| Compound | Symmetry | System | Functional | Remark | Result | measured |
|---|---|---|---|---|---|---|
| rhombohedral ZrTaC2 | R-3m | - | r2SCAN | - | lattice parameter along the a axis 3.237 Å; c-axis lattice parameter 31.78 Å | - |
| tetragonal ScTiSi | P4/nmm | Ta on the Ti site, 1 in 8 | r2SCAN | - | lattice parameter along the a axis 3.894 Å; c-axis lattice parameter 7.216 Å; average distance from the impurity site to the 8 nearest atoms 2.725 Å; relative variation of the volume per atom 0.263 % | - |
| CaFe2BiO6 | R3 | Ru substituting for Fe (site 2 of 2), 1 in 8 | r2SCAN | - | lattice parameter along the a axis 5.496 Å; c-axis lattice parameter 13.48 Å; average distance from the impurity site to the 6 nearest atoms 1.952 Å; relative variation of the volume per atom 2.288 % | - |
| CrIr5 | Cmmm | W substituting for Cr, 1 in 6 | PBEsol | - | lattice parameter along the a axis 3.801 Å; lattice constant b 11.38 Å; c-axis lattice parameter 3.811 Å; average distance from the impurity site to the 12 nearest atoms 2.688 Å; relative variation of the volume per atom 0.828 % | - |
| hexagonal Ti2Sn | P63/mmc | Bi on the Ti site (11-fold site), 1 in 24 | r2SCAN | - | lattice parameter along the a axis 4.768 Å; c-axis lattice parameter 5.668 Å; average distance from the impurity site to the 11 nearest atoms 3.012 Å; relative variation of the volume per atom 2.487 % | - |
| orthorhombic WPt3 | Pmmn | - | r2SCAN | - | lattice parameter along the a axis 4.575 Å; lattice constant b 5.488 Å; c-axis lattice parameter 4.850 Å; ρ_calc 20.98 g/cm³; mean nearest-neighbour (NN) spacing 2.718 Å; shortest nearest-neighbor distance 2.715 Å | - |
| La8Rh5Ag | I-4 | - | r2SCAN | - | lattice parameter along the a axis 9.171 Å; c-axis lattice parameter 8.892 Å | - |
| Sc6Zn5Si | Cmmm | - | r2SCAN | - | lattice parameter along the a axis 4.689 Å; lattice constant b 14.12 Å; c-axis lattice parameter 6.614 Å | - |
| tetragonal CeCoGeH | P4/nmm | - | r2SCAN | - | lattice parameter along the a axis 3.970 Å; c-axis lattice parameter 7.441 Å; ρ_calc 7.723 g/cm³; mean nearest-neighbour (NN) spacing 2.366 Å; shortest nearest-neighbor distance 2.350 Å | a = 4.04, c = 7.735 Å (diffraction) |
| tetragonal Zr4CuGa | I422 | - | r2SCAN | - | lattice parameter along the a axis 6.881 Å; c-axis lattice parameter 4.976 Å; ρ_calc 7.022 g/cm³; mean nearest-neighbour (NN) spacing 2.754 Å; avg. distance from Ga to its 2 NNs 2.488 Å | - |
| orthorhombic ZrTeS4 | Pmn21 | Br on the S site (site 1 of 4), 1 in 16 | rev-vdW-DF2 | - | lattice parameter along the a axis 3.725 Å; lattice constant b 6.603 Å; c-axis lattice parameter 11.78 Å; average distance from the impurity site to the 3 nearest atoms 2.859 Å; relative variation of the volume per atom 1.404 % | - |
| hexagonal nickel(II) selenide | - | - | r2SCAN | - | lattice parameter along the a axis 3.652 Å; c-axis lattice parameter 5.259 Å; ρ_calc 7.526 g/cm³; mean nearest-neighbour (NN) spacing 2.485 Å; avg. distance from Ni to its 8 NNs 2.521 Å | a = 3.661, c = 5.356 Å (NiAs type, 293 K, X-ray powder diffraction), density 7.2 g/cm³ (hexagonal, 298 K) |
| full-Heusler Co2FeAl | - | Ag on the Co site, 1 in 16 | PBEsol | - | lattice parameter along the a axis 5.669 Å; average distance from the impurity site to the 8 nearest atoms 2.538 Å; relative variation of the volume per atom 2.244 % | - |
| tetragonal lanthanum niobate | I41/a | Ta on the Nb site, 1 in 8 | r2SCAN | - | lattice parameter along the a axis 5.407 Å; c-axis lattice parameter 11.62 Å; average distance from the impurity site to the 4 nearest atoms 1.869 Å; relative variation of the volume per atom 0.003 % | - |
| CN | - | (010) film, about 11 Å thick | PBEsol | - | lattice parameter along the a axis 2.361 Å; lattice constant b 3.928 Å; mean nearest-neighbour (NN) spacing 1.410 Å; height difference Δz between the highest and lowest atoms 8.704 Å | - |
| Rh4CuAl5 | P4/mmm | Co substituting for Rh (site 2 of 2), 1 in 16 | r2SCAN | - | lattice parameter along the a axis 2.957 Å; c-axis lattice parameter 14.95 Å; average distance from the impurity site to the 8 nearest atoms 2.533 Å; relative variation of the volume per atom -0.666 % | - |
| chalcopyrite cadmium germanium phosphide | I-42d | Pb on the Cd site, 1 in 10 | HSE06 | - | lattice parameter along the a axis 5.822 Å; c-axis lattice parameter 10.80 Å; average distance from the impurity site to the 4 nearest atoms 2.803 Å; relative variation of the volume per atom 1.732 % | - |
| orthorhombic HfPd8Al2 | Immm | - | r2SCAN | - | lattice parameter along the a axis 4.024 Å; lattice constant b 6.876 Å; c-axis lattice parameter 12.25 Å; ρ_calc 10.62 g/cm³; mean nearest-neighbour (NN) spacing 2.606 Å; shortest nearest-neighbor distance 2.531 Å | - |
| hexagonal ZrPd2Sb | P63/mmc | Si on the Sb site, 1 in 8 | r2SCAN | - | lattice parameter along the a axis 4.419 Å; c-axis lattice parameter 8.727 Å; average distance from the impurity site to the 6 nearest atoms 2.498 Å; relative variation of the volume per atom -1.299 % | - |
| trigonal Fe3Al2Si | P-3m1 | Zn on the Si site, 1 in 9 | r2SCAN | doubtful | lattice parameter along the a axis 4.007 Å; c-axis lattice parameter 4.916 Å; average distance from the impurity site to the 8 nearest atoms 2.537 Å; relative variation of the volume per atom 3.456 % | - |
| Ti3MoCu2 | P4/mmm | - | PBEsol | - | lattice parameter along the a axis 3.143 Å; c-axis lattice parameter 8.780 Å; ρ_calc 7.020 g/cm³; mean nearest-neighbour (NN) spacing 2.638 Å; avg. distance from Mo to its 8 NNs 2.651 Å | - |
| rhombohedral Sr2Rh3Zn | R-3m | - | r2SCAN | - | lattice parameter along the a axis 5.586 Å; c-axis lattice parameter 12.76 Å | - |
| C15 TaV2 | - | Li on the vanadium site, 1 in 16 | r2SCAN | - | lattice parameter along the a axis 7.097 Å; average distance from the impurity site to the 6 nearest atoms 2.521 Å; relative variation of the volume per atom -0.206 % | - |
| NbPt4Pd2 | - | (110)-oriented film, about 11 Å thick (on the ordered crystal's own axes) | PBEsol | - | lattice parameter along the a axis 4.802 Å; lattice constant b 6.222 Å; mean nearest-neighbour (NN) spacing 2.660 Å; height difference Δz between the highest and lowest atoms 9.783 Å | - |
| hexagonal molybdenum mononitride | P63/mmc | Zr on the Mo site (site 1 of 2), 1 in 36 | r2SCAN | - | lattice parameter along the a axis 2.851 Å; c-axis lattice parameter 11.41 Å; average distance from the impurity site to the 6 nearest atoms 2.255 Å; relative variation of the volume per atom 0.548 % | - |
| Cr3Si-type Mo3Pt | - | As on the Pt site, 12.5% As | r2SCAN | - | lattice parameter along the a axis 4.979 Å; average distance from the impurity site to the 12 nearest atoms 2.762 Å; relative variation of the volume per atom -0.377 % | - |
| CaYAuSn | F-43m | - | r2SCAN | - | lattice parameter along the a axis 7.404 Å | - |
| Na2Pd3O4 | Immm | - | r2SCAN | - | lattice parameter along the a axis 3.056 Å; lattice constant b 5.467 Å; c-axis lattice parameter 13.14 Å | - |
| FeIrGa | P-62m | - | r2SCAN | - | lattice parameter along the a axis 7.158 Å; c-axis lattice parameter 2.840 Å | - |
| Cu3Au-type Pt3Sn | - | - | r2SCAN | - | lattice parameter along the a axis 4.030 Å | a = 4.01 Å (L1_2, 298 K) |
| stannite CZGS | - | Mo on the Zn site, 1 in 5 | r2SCAN | - | lattice parameter along the a axis 5.315 Å; c-axis lattice parameter 10.58 Å; average distance from the impurity site to the 4 nearest atoms 2.316 Å; relative variation of the volume per atom 0.929 % | - |
| monoclinic Mg3Hg2STe4 | Cm | - | PBEsol | - | lattice parameter along the a axis 7.752 Å; lattice constant b 4.494 Å; c-axis lattice parameter 18.38 Å; ρ_calc 5.323 g/cm³; mean nearest-neighbour (NN) spacing 2.695 Å; avg. distance from Hg to its 4 NNs 2.747 Å | - |